DFT results

We ran r²SCAN on MnN (manganese mononitride) (space group No. 123) and found that its cell volume per atom is 10.3 Å^3/atom. We ran r²SCAN on ReScBa₂O₆ (space group No. 225) and found that its cell volume per atom is 13.6 Å^3/atom. When Pd₁₅Se₂ (space group No. 115) is calculated with r²SCAN, the cell volume per atom is 16.3 Å^3/atom. Measurements on TeO3 (R-3c) find a volume of 11.35 Å³/atom (diffraction). We ran HSE06 on TeO₃ (tellurium trioxide) (space group No. 11) and found that its cell volume per atom is 12.4 Å^3/atom. When Au₃CuTi₄ (space group No. 25) is calculated with PBEsol, the cell volume per atom is 15.7 Å^3/atom. We ran r2SCAN+rVV10 on BiRa₂LiSe (space group No. 194) and found that its cell volume per atom is 37.0 Å^3/atom. We ran r2SCAN+U on Ga3V5O12 (space group I212121) and found that its cell volume per atom is 10.7 Å^3/atom. We ran r²SCAN on Zr₄ScN (space group No. 15) and found that its cell volume per atom is 20.1 Å^3/atom. In experiments on Cr2Ti (P63/mmc), the volume is 14.05 Å³/atom (diffraction). We ran r²SCAN on Cr₂Ti (space group No. 139) and found that its cell volume per atom is 14.2 Å^3/atom. We ran r2SCAN+rVV10 on BeMgB₆ (space group No. 74) and found that its cell volume per atom is 8.5 Å^3/atom. We ran r²SCAN on Li₈Te₃S (space group No. 139) and found that its cell volume per atom is 21.1 Å^3/atom. When TiTcSi (space group P-62m) is calculated with r²SCAN, the cell volume per atom is 14.2 Å^3/atom. We ran r²SCAN on Al₂Os₂FeSc (space group No. 164) and found that its cell volume per atom is 14.4 Å^3/atom. When CaP2O6N2H6 (space group P-3) is calculated with r2SCAN+rVV10, the cell volume per atom is 9.5 Å^3/atom. We ran r²SCAN on TaTi₃C₄ (space group No. 221) and found that its cell volume per atom is 10.4 Å^3/atom. When WTiC₂ (space group No. 123) is calculated with r²SCAN, the cell volume per atom is 10.2 Å^3/atom. When AlCoSc (space group No. 62) is calculated with PBEsol, the cell volume per atom is 15.2 Å^3/atom. We ran r²SCAN on ScGeS (space group No. 129) and found that its cell volume per atom is 18.2 Å^3/atom. We ran r2SCAN+rVV10 on Hg₂MgTe₃ (space group No. 9) and found that its cell volume per atom is 34.3 Å^3/atom. We ran r2SCAN+rVV10 on Zr₆CsSi₆Te₄Se₂I (space group No. 63) and found that its cell volume per atom is 23.9 Å^3/atom. When Ga₆K₂₂Te₇ (space group No. 225) is calculated with r²SCAN, the cell volume per atom is 40.3 Å^3/atom. We ran r²SCAN on Ta14Te7Se19 (space group P1) and found that its cell volume per atom is 23.2 Å^3/atom. When SnHgCs₂Se₄ (space group No. 15) is calculated with r2SCAN+rVV10, the cell volume per atom is 35.5 Å^3/atom. We ran r²SCAN on SrSc8As4Se6 (space group P2/m) and found that its cell volume per atom is 22.9 Å^3/atom.